Simulation summary

1. chalcopyrite-type zinc tin antimonide: HSE06 hybrid DFT calculated least direct gap 0.58 eV, calculated band gap with spin-orbit coupling 0.33 eV; vs experiment: band gap = 0.4 eV, band gap = 0.4 eV (chalcopyrite)
2. ScWO₄ [P1̄]: r²SCAN+U calculated least direct gap 1.61 eV
3. scandium tellurate [P321]: HSE06 hybrid DFT calculated least direct gap 5.16 eV, calculated band gap with spin-orbit coupling 5.05 eV, density 4.90 g/cm³, energy above competing phases -89 meV/atom
4. ordered In₀.₇₅Al₀.₂₅P [P4̄3m]: HSE06 hybrid DFT calculated least direct gap 2.07 eV, calculated band gap with spin-orbit coupling 2.04 eV; vs experiment: In0.75Al0.25P (alloy, P63mc): band gap = 2.05 eV (nanostructure, 300 K, cathodoluminescence)
5. CaAl₂Se₂S₂ [Fddd]: HSE06 hybrid DFT calculated least direct gap 4.23 eV
6. Mg₂NbN₃ [Cc]: HSE06 hybrid DFT calculated least direct gap 2.79 eV, calculated band gap with spin-orbit coupling 2.59 eV, density 4.86 g/cm³, energy above competing phases 19 meV/atom
7. HfSi₂O₆ [C2/c]: HSE06 hybrid DFT calculated least direct gap 6.45 eV, calculated band gap with spin-orbit coupling 6.37 eV
8. CdAlAsSe [R3m]: HSE06 hybrid DFT calculated least direct gap 1.95 eV, calculated band gap with spin-orbit coupling 1.83 eV
9. TlCuHfSe₃ [Pnma]: HSE06 hybrid DFT calculated least direct gap 1.25 eV, calculated band gap with spin-orbit coupling 1.17 eV
10. paraelectric LiNbO3 [R-3c]: HSE06 hybrid DFT calculated least direct gap 4.05 eV; vs experiment: LiNbO3 (R3c): smallest direct gap = 4.12 eV (optical absorption)
11. cesium tetraperoxotungstate [P2₁/c]: HSE06 hybrid DFT calculated least direct gap 4.25 eV
12. LaIn₃I₆ [P2₁/c]: HSE06 hybrid DFT calculated least direct gap 2.87 eV, calculated band gap with spin-orbit coupling 2.65 eV
13. Y3AlO6 [R-3]: HSE06 hybrid DFT calculated least direct gap 6.39 eV
14. Sr₆SnO₈ [Fm3̄m]: HSE06 hybrid DFT calculated least direct gap 4.05 eV, calculated band gap with spin-orbit coupling 3.96 eV
15. NaInSi₂O₆ [C2/c]: r2SCAN meta-GGA calculated least direct gap 4.60 eV
16. HfZr₂N₄ [Pnma]: HSE06 hybrid DFT calculated least direct gap 0.53 eV, calculated band gap with spin-orbit coupling 0.52 eV
17. Bi2MgO6 [P42/mnm]: r²SCAN+U calculated least direct gap 0.10 eV; vs experiment: optical gap = 1.8 eV (at an unstated temperature, on a degenerate n-type polycrystal)
18. BaAl2Te2Se2 [Cccm]: HSE06 hybrid DFT calculated least direct gap 3.39 eV
19. iridarsenite (IrAs2) [P21/c]: HSE06 hybrid DFT calculated least direct gap 1.58 eV, calculated band gap with spin-orbit coupling 1.30 eV; vs experiment: optical gap = 1.0 eV (300 K, direct, approximate)
20. stannite CZGS: HSE06 hybrid DFT calculated least direct gap 1.63 eV, calculated band gap with spin-orbit coupling 1.62 eV; vs experiment: band gap = 2.25 eV (stannite, 300 K, direct)
21. Li4Mo3O8 [C2]: r²SCAN+U calculated least direct gap 1.47 eV, calculated band gap with spin-orbit coupling 1.41 eV
22. BGGSe [P1]: HSE06 hybrid DFT calculated least direct gap 2.88 eV; vs experiment: BaGa2GeSe6 (alloy, R3): band gap = 2.22 eV
23. NaCaAsO₄ [Pnma]: HSE06 hybrid DFT calculated least direct gap 5.71 eV
24. Ca3PbSe4 [R-3m]: HSE06 hybrid DFT calculated least direct gap 2.51 eV, calculated band gap with spin-orbit coupling 2.06 eV, density 4.93 g/cm³, energy above competing phases 13 meV/atom
25. chalcopyrite cadmium silicon arsenide: HSE06 hybrid DFT calculated least direct gap 1.43 eV; vs experiment: band gap = 1.55 eV (chalcopyrite)
26. La₁₁ScGa₂₀O₄₈ [F222]: HSE06 hybrid DFT calculated least direct gap 4.83 eV, calculated band gap with spin-orbit coupling 4.82 eV, density 6.20 g/cm³, energy above competing phases 14 meV/atom
27. GeSb4Se7 [P-3m1]: HSE06 hybrid DFT calculated least direct gap 0.38 eV, calculated band gap with spin-orbit coupling 0.27 eV
28. Ca₂HfO₄ [Pbam]: HSE06 hybrid DFT calculated least direct gap 5.47 eV, calculated band gap with spin-orbit coupling 5.46 eV
29. Mg8Ga4TiO16 [P-1]: HSE06 hybrid DFT calculated least direct gap 4.64 eV
30. TlSe-type thallium indium disulfide: HSE06 hybrid DFT calculated least direct gap 1.49 eV; vs experiment: TlInS2 (layered, C2/c): smallest direct gap = 2.58 eV (10 K, absorption and reflection spectroscopy)
31. AgIn₃P₂Se₂ [P4̄m2]: HSE06 hybrid DFT calculated least direct gap 0.94 eV, calculated band gap with spin-orbit coupling 0.89 eV
32. Cu3TaSe2S2 [Cmm2]: HSEsol calculated least direct gap 3.19 eV, calculated band gap with spin-orbit coupling 2.57 eV, density 5.72 g/cm³, energy above competing phases -2 meV/atom